Calculated properties

Calculations on rhombohedral CsNbF6 (space group R-3) with PBEsol yield a lattice constant a of 7.974 Å, a lattice constant c of 8.136 Å, a density of 3.778 g/cm³, a mean distance to the nearest neighbour of 2.056 Å, a shortest distance from Nb to its first shell of neighbours of 1.905 Å and a longest distance from Nb to its first shell of neighbours of 1.905 Å. As measured, CsNbF6 (R-3) has a = 7.866, c = 8.162 Å (diffraction structure determination).
With PBE, we obtain for sphalerite (ZnS) a lattice constant a of 5.445 Å, a density of 4.009 g/cm³, a mean distance to the nearest neighbour of 2.358 Å, a shortest distance from Zn to its first shell of neighbours of 2.358 Å and a longest distance from Zn to its first shell of neighbours of 2.358 Å. When it is measured, a = 5.41 Å (cubic, 300 K) and the density is 4.1 g/cm³ (sphalerite).
Calculations on rhombohedral Zr6TiN7 (space group R-3m) with PBE yield a density of states within about 0.4 eV of the Fermi level of 0.332 states/eV per atom.
With HSE06@PBE, we obtain for orthorhombic Zn4S2SeTe (space group Pmm2) ((010) plane strained biaxially by -3%, remaining dimensions unchanged) a theoretical smallest direct gap of 2.218 eV.
With PBE, we obtain for a 2D form of CoClBr a largest spin moment on one atom of 2.444 μB and a mean in-plane Young's modulus of the sheet of 28.75 N/m.
With TPSS, we obtain for rhombohedral CuPF4 (space group R-3m) a theoretical smallest direct gap of 0.685 eV.
Calculations on ZnTe ((110) plane strained biaxially by -3%, remaining dimensions unchanged) with LDA yield an energy relative to the unstrained cell of 21.85 meV/atom and a mean in-plane stress, positive in tension of -4.519 GPa.
Calculations on wurtzite ZnSe (space group P63mc) with PBE yield a theoretical smallest direct gap of 1.411 eV. In experiments on ZnSe (P63mc), the band gap is 2.8 eV (wurtzite, 300 K, direct).
Calculations on tetragonal Pb2HfTiO6 (space group I4mm) (-2% isotropic strain within the (100) plane) with r2SCAN yield a theoretical smallest direct gap of 2.770 eV.
With LDA, we obtain for NiSb (space group Fm-3m) a density of states within about 0.2 eV of the Fermi level of 0.625 states/eV per atom, a mean Fermi velocity of 8.926 10⁵ m/s and an energy relative to the P63/mmc structure of 315.7 meV/atom.
Calculations on La2RuGaO6 (space group I4/m) with PBEsol yield a volume of 11.9 Å³/atom.
With PBE, we obtain for tetragonal CaSrTi2O6 (space group P4mm) (remark: doubtful) a lattice constant c of 8.038 Å.
With PBEsol, we obtain for tetragonal BaMnSb2 (space group I4/mmm) a density of 6.244 g/cm³, a mean distance to the nearest neighbour of 3.001 Å, a lattice constant a of 4.385 Å, a lattice constant c of 24.11 Å and a mean distance from the Sb site to its first shell of neighbours of 3.107 Å. In experiments on BaMnSb2 (I4/mmm), a = 4.53, c = 24.34 Å (D023).
Calculations on orthorhombic PdHg2Zn (space group Pmm2) (+3% isotropic strain within the (001) plane) with PBEsol yield a theoretical band gap of 0.00 eV.
Calculations on geikielite (MgTiO3) (space group R-3) (at 2.5 GPa) with r2SCAN yield a volume of 10.1 Å³/atom. In the lab, MgTiO3 (R-3) at ambient pressure shows a volume of 10.25 Å³/atom (diffraction).
With PBE+D3(BJ), we obtain for orthorhombic B2NP (space group Pmm2) a lattice constant a of 2.826 Å, a lattice constant b of 6.702 Å, a lattice constant c of 5.035 Å, a density of 2.319 g/cm³ and a mean distance to the nearest neighbour of 1.557 Å.
With TPSS, we obtain for C49 TiSi2 (space group Cmcm) (+0.75% isotropic strain within the (001) plane) (remark: doubtful: the average over energy may be far from the value at the Fermi level itself, and can even change the other way) a density of states within about 0.2 eV of the Fermi level of 0.266 states/eV per atom.
Calculations on WNbO4 (space group Cmmm) (+3% biaxial strain in the (001) plane) with PBEsol yield a longest distance from O to its first shell of neighbours of 2.097 Å and a strain normal to the (001) plane of -1.899 %.
Calculations on orthorhombic Cd3SeTe2 (space group Imm2) with PBEsol yield a lattice constant a of 4.488 Å, a lattice constant b of 13.45 Å, a lattice constant c of 6.320 Å, a density of 5.844 g/cm³, a mean distance to the nearest neighbour of 2.690 Å and a shortest distance from Cd to its first shell of neighbours of 2.634 Å.
Calculations on hexagonal Pd6GeSi2 (space group P-6) (+3% isotropic strain within the (0001) plane) with MACE-MPA-0 (machine-learned potential) yield an energy relative to the unstrained cell of 8.578 meV/atom and a mean in-plane stress, positive in tension of 2.827 GPa.
With PBE, we obtain for tetragonal Fe4Co3Ni (space group P4/mmm) (ordered, space group P4/mmm, 33% unlike pairs) a density of 8.284 g/cm³ and a mean distance to the nearest neighbour of 2.458 Å.
With PET-OMat-S (machine-learned potential), we obtain for AlB2As3 (space group Amm2) (remark: doubtful: it includes the strain energy of another functional's geometry) a formation energy of 0.57 eV/atom.
Calculations on cubic InTe (space group Fm-3m) (-0.5% isotropic strain within the (001) plane) with PBE yield a density of states within about 0.2 eV of the Fermi level of 0.497 states/eV per atom, an energy relative to the unstrained cell of 0.356 meV/atom and a mean in-plane stress, positive in tension of -0.358 GPa.
Calculations on cubic Laves phase HfCr2 with PBEsol yield a density of states at the Fermi level of 0.604 states/eV per atom.